At the r²SCAN level, YGeB [P-6m2] shows a shear modulus G of 88 GPa and a Young's modulus of 212 GPa.
At the PBE level, ScMoF6 [P4/mbm] shows an enthalpy of formation of -3.10 eV/atom.
According to r²SCAN+rVV10, Sr3PbTe4 [Pm-3m] has a total magnetic moment per atom of 0.00 μ_B/atom.
According to r²SCAN+U, CrVF4 [P21/c] has a maximum local magnetic moment of 3.12 Bohr magnetons, a Js of 1.16 T and an energetic preference for ferromagnetism over the lowest-lying alternative ordering of 2.2 meV per magnetic atom.
According to PBE, ilmenite-type CuVO3 [R-3] has a total magnetic moment per atom of 0.00 μ_B/atom.
At the HSE06 level, K2BaO2 [P42/nmc] shows an enthalpy of formation of -1.54 eV/atom.
According to HSE06+D3, TlInSe2 [I4/mcm] has a V/N of 26.6 Å³/atom. When it is measured, the volume is 27.77 Å³/atom (diffraction).
At the r²SCAN+rVV10 level, Sc3CNHCl [P2/m] shows a V/N of 13.3 Å³/atom.